Simulation summary

crystal & symmetry & case & method & remark & result & expt. \\
\hline
LiNbO2 & P63/mmc & +3% uniaxial strain along [11-20] & DFT-PBEsol & - & volume 9.6 Å³ per atom & unstrained LiNbO2 (P63/mmc): volume 9.66 Å³/atom (diffraction) \\
ordered Mg$_{0.5}$Hg$_{0.5}$Te & Pmn2$_1$, no. 31 & - & rSCAN & - & theoretical smallest direct gap 0.860 eV & - \\
Nb-Fe compound Nb$_3$Fe & Fm$\bar{3}$m, no. 225 & - & HISS & doubtful: a missing or small moment may come from starting with too little spin, or none & volume 15.8 Å³ per atom & - \\
Zr4CN3 & R-3m & at 6 GPa & DFT-PBEsol & - & volume 11.8 Å³ per atom & - \\
Sc-Au-Ag-Ga compound ScAu$_2$AgGa$_2$ & P$\bar{3}$m1, no. 164 & - & r²SCAN+D3(BJ)+SOC & - & formation energy -0.50 eV per atom & - \\
barium silver phosphide (Ba$_2$AgP) & R$\bar{3}$m, no. 166 & - & DFT-PBEsol & - & electron effective mass 0.28 electron masses & - \\
cesium sodium magnesium phosphide (CsNaMg$_2$P$_2$) & P4mm, no. 99 & - & DFT-PBEsol & doubtful & static dielectric constant 12.9 & - \\
cesium iridium telluride (CsIrTe$_2$) & R$\bar{3}$m, no. 166 & +2.25% [0001] uniaxial strain, lateral dimensions fixed & r²SCAN+D3(BJ)-ATM & doubtful & static dielectric constant 13.4 & - \\
ordered Hf$_2$In$_{0.5}$Al$_{0.5}$ & P$\bar{6}$m2, no. 187 & - & TM & - & density of states within about 0.2 eV of the Fermi level 0.965 states/eV per atom & - \\
cesium niobium chloride (CsNbCl$_6$) & R$\bar{3}$m, no. 166 & - & DFT-r2SCAN & doubtful & hole mass (harmonic mean over directions) 2.146 m_e & - \\
SrCaO2 & P4/nmm & 2 + 2 superlattice & revTPSS & - & formation energy -2.86 eV per atom & - \\
4H-SiC & - & at p = 7.5 GPa & PET-OMAD-S (machine-learned potential) & without LO-TO splitting & highest zone-center phonon 932 cm⁻¹ & SiC (3-layer polytype, F-43m) at ambient pressure: highest zone-centre phonon 795 cm⁻¹ (Raman) \\